First-principles data

rhombohedral Al1 Ga1 O3 (space group R3̄, #148) was studied in PBE+D4, where its calculated band gap equals 3.69 eV. In experiments on Al1 Ga1 O3 (alloy, R-3c), the band gap is 6.45 eV (film, XPS energy-loss onset). WMoO6 (space group P21) was studied in DFT (PBEsol), where its calculated band gap equals 1.21 eV. Within DFT (PBE), monoclinic Cd3 Mg3 S5 Se3 Zn2 (space group Cm, #8) is found to have a calculated band gap of 1.56 eV. Within HSEsol, a (110) film of Ge2 N2 O1 (ca. 9 Å thick) is found to have a calculated band gap of 2.93 eV. Within HSE06 hybrid DFT, SiGeO4 (space group P21) is found to have a calculated band gap of 6.01 eV. monoclinic S2 Se1 Zn3 (space group Cm, #8) was studied in PBE0, where its calculated band gap equals 3.64 eV. monoclinic Nb1 O5 Ta1 (space group C2/m, #12) was studied in PBE0+D3(BJ)-ATM, where its calculated band gap equals 4.00 eV. Within PBE0+D3(BJ), a (100) film of Ca1 O6 Sr1 Ti2 (~8 Å thick, outermost O replaced by Se) is found to have a calculated band gap of 2.53 eV. HfO2 (space group P42/nmc) was studied in HSE06@PBE, where its calculated band gap equals 6.46 eV. In experiments on HfO2 (amorphous), the band gap is 5.7 eV (electron energy loss spectroscopy). Within HSEsol, CdO (space group Fm-3m) is found to have a calculated band gap of 0.66 eV. As measured, it has a band gap of 0.84 eV (rocksalt, 300 K, indirect). Within DFT (PBE), corundum-type Ga₂O₃ is found to have a calculated band gap of 2.40 eV. Measurements on it find a band gap of 5.1 eV (α, corundum). A sheet of orthorhombic Cd1 O6 Sn5 (space group Pmm2, #25) (1L) was studied in PBE+D3(BJ), where its calculated band gap equals 1.55 eV. Within PBE+D3(BJ), a sheet of monoclinic Mo1 Re1 S2 Se2 (space group P2₁/m, #11) (1L) is found to have a calculated band gap of 0.00 eV. Within HSE03, a (001)-oriented monoclinic In1 Nb1 O4 surface (space group P2/c, #13) (film thickness 10.3 Å) is found to have a calculated band gap of 3.88 eV. Within HSE06@PBE, a (10-10) film of Cl1 Li1 (ca. 14 Å thick) is found to have a calculated band gap of 7.06 eV. Within HSE06@PBE, monoclinic Hf3 S5 Se3 Zr1 (space group Pm, #6) is found to have a calculated band gap of 1.46 eV. Within HSE06@PBE, the (101̄0) facet of greenockite (CdS) (film thickness 3.6 Å) is found to have a calculated band gap of 2.89 eV. In experiments on bulk CdS (P63mc), the band gap is 2.58 eV (at 1.3 K). The (010) surface of Ge2Sc2Se2Te3 (space group Cm) (5.7 Å film) was studied in HSE06 hybrid DFT, where its calculated band gap equals 1.88 eV. Within HSE03, the (11-20) surface of Pb2SnS2Te (space group P3m1) (8.7 Å film) is found to have a calculated band gap of 1.32 eV. a (112̄0)-oriented hexagonal Al2 C1 O1 surface (space group P6̄m2, #187) (film thickness 8.7 Å) was studied in HSE06@PBE, where its calculated band gap equals 3.19 eV. Within r2SCAN meta-GGA, monoclinic Co4 Fe1 Pd1 (space group Cm, #8) is found to have a calculated band gap of 0.00 eV. Within HSE06+D3(BJ)-ATM, the (11-20) surface of InGaZnO4 (space group R3m) (6.7 Å film) is found to have a calculated band gap of 3.03 eV. When bulk InGaZnO4 (R-3m) is measured, the band gap is 3.27 eV (powder, optical gap). a (112̄0)-oriented trigonal As2 Ca1 Zn2 surface (space group P3̄m1, #164) (film thickness 8.4 Å) was studied in PBE+D3, where its calculated band gap equals 0.90 eV. a (010)-oriented monoclinic H1 Na1 S1 surface (space group P2₁/m, #11) (film thickness 9.0 Å) was studied in DFT-LDA, where its calculated band gap equals 3.09 eV.